DFT results

GGA-PBEsol predicts that orthorhombic MnCoGe has an average DOS within approximately ±0.4 eV of the Fermi level of 0.647 states/eV per atom, a near-E_F spin polarization of -29.34 % and a maximum spin magnetic moment on a single atom of 3.004 μ_B. Measurements on it find an ordered moment of 3.54 μB (for Mn, 1.2 K, neutron powder diffraction).